Task: estimate the PET-MAD-S 1.6 (machine-learned potential) result for HfSiC₂ (space group P4̄m2, no. 115) (under biaxial strain of +2% in the (001) plane).
Answer: average volume per atom 13 A^3/atom

Q: What does PET-MAD-S 1.6 (machine-learned potential) give for ScGaN2 (space group R-3m)?
A: The average volume per atom is 10 A^3/atom.

Q: What does PBEsol give for Y₂C (space group R3̄m, no. 166) (uniaxially strained by +1.5% along [0001])?
A: The average volume per atom is 23 A^3/atom.
When unstrained Y2C (R-3m) is measured, the volume is 22.71 Å³/atom (diffraction).

Q: What does r2SCAN give for NaNCO (space group R3m) (at 5 GPa)?
A: The average volume per atom is 12 A^3/atom.
Measurements on NaNCO (R3m) at ambient pressure find a volume of 13.93 Å³/atom (diffraction).

Task: estimate the PBEsol+D3(BJ) result for B3 ZnO (uniaxially strained by -1.5% along [111]).
Answer: average volume per atom 12 A^3/atom
In the lab, unstrained ZnO (P63mc) shows a volume of 11.90 Å³/atom (293 K, diffraction).

Task: estimate the PET-OMAD-S (machine-learned potential) result for Zn₃STe₂ (space group I4̄m2, no. 119).
Answer: average volume per atom 25 A^3/atom

Q: What does PBEsol give for rutile-type RuO₂ (under 3 GPa)?
A: The average volume per atom is 10 A^3/atom.
Measurements on RuO2 (P42/mnm) at ambient pressure find a volume of 10.46 Å³/atom (diffraction).

Task: estimate the PBEsol result for TiSiC₂ (space group P3m1, no. 156) (uniaxially strained by +1.5% along [112̄0]).
Answer: average volume per atom 12 A^3/atom